First-principles data

formula & space group & system & theory & remark & bulk modulus [GPa] & expt. \\
\hline
Hf$_{2}$SnSiO$_{8}$ & #119 & - & SevenNet-l3i5 (machine-learned potential) & - & 196 & - \\
HfZrSn2O8 & Pm & - & PET-OMat-S (machine-learned potential) & - & 35 & - \\
Ti3NbAl2C2 & P-6m2 & - & SevenNet-l3i5 (machine-learned potential) & - & 144 & - \\
Hg$_{2}$STe & #156 & constrained to the Cd$_{2}$STe lattice & PET-OMat-S+D3(BJ) (machine-learned potential) & - & 50 & - \\
BaSrTi$_{2}$O$_{6}$ & #225 & - & MACE-MPA-0+D3(BJ) (machine-learned potential) & - & 181 & - \\
Ge$_{5}$S$_{2}$Se$_{2}$Te & #166 & - & PET-OMat-S (machine-learned potential) & - & 55 & - \\
Fe$_{2}$CoCu & #47 & - & MACE-MPA-0 (machine-learned potential) & - & 150 & - \\
ScAlO$_{3}$ & #146 & R3 ordered phase, 50% dissimilar pairs & SevenNet-0 (machine-learned potential) & - & 195 & ScAlO3 (GdFeO3-type perovskite, Pnma): bulk modulus = 218 GPa (isothermal, from high-pressure compression) \\
Pd3Co3GeSi2 & P-6 & - & MACE-MPA-0 (machine-learned potential) & - & 176 & - \\
thortveitite-type Cd$_{2}$As$_{2}$O$_{7}$ & - & - & DFT (PBE) & - & 90 & - \\
SbB$_{4}$As$_{5}$ & #160 & - & SevenNet-l3i5 (machine-learned potential) & - & 91 & - \\
Li$_{3}$In & #225 & - & MACE-MPA-0 (machine-learned potential) & - & 23 & - \\
CoPt$_{2}$NiGe$_{4}$ & #6 & - & PET-OMat-S (machine-learned potential) & - & 138 & - \\
Al$_{2}$O$_{3}$ & #160 & - & CHGNet 0.3.0 (machine-learned potential) & - & 209 & Al2O3 (phase not stated): bulk modulus = 250.5 GPa (isothermal, ultrasonic) \\
Pt$_{4}$GeSi$_{3}$ & #6 & - & DFT (PBEsol) & - & 186 & - \\
B2 AlRh & - & - & DFT (PBE) & - & 196 & - \\
TaSi$_{5}$C$_{6}$ & #156 & - & GFN1-xTB (tight binding) & - & 188 & - \\
LuScAl$_{2}$O$_{6}$ & #146 & - & MACE-MPA-0+D3(BJ) (machine-learned potential) & - & 159 & - \\
Ga$_{4}$PSb$_{3}$ & #215 & - & DFT (PBEsol) & - & 57 & - \\
Ge4SSeTe2 & C2/m & - & PET-OMAD-S (machine-learned potential) & - & 59 & - \\
MoSi3C4 & P3m1 & - & MACE-MPA-0 (machine-learned potential) & - & 187 & - \\
K$_{2}$NbSbO$_{6}$ & #225 & - & SevenNet-0 (machine-learned potential) & - & 152 & - \\
CoCu & P-6m2 & - & MEAM (force field) & - & 178 & - \\
W & - & - & optB88-vdW & - & 303 & bulk modulus = 310 GPa (soft) \\
K$_{2}$MgFeF$_{6}$ & #12 & - & DFT (PBE) & - & 53 & - \\
InSb & - & - & optB86b-vdW & - & 40 & bulk modulus = 47 GPa (zincblende) \\
layered hexagonal ScN & - & - & PET-MAD-S 1.6 (machine-learned potential) & - & 155 & ScN (Fm-3m): bulk modulus = 221 GPa (powder, synchrotron XRD in a diamond anvil cell to 53.9 GPa) \\
In3AlP4 & Pmm2 & on the lattice of In3AlAs4 & DFT (PBEsol) & - & 42 & - \\
Ba2FeSnO6 & Cmmm & - & PET-OMat-S (machine-learned potential) & doubtful & 121 & - \\
B1 LiBr & - & - & PET-OMAD-S+D3(BJ) (machine-learned potential) & - & 31 & bulk modulus = 23.8 GPa (NaCl structure, 298 K, adiabatic) \\
Ga$_{3}$AlN$_{4}$ & #166 & - & DFT (PBEsol) & - & 240 & - \\
fcc Co & - & - & EAM (force field) & - & 175 & bulk modulus = 182 GPa (300 K) \\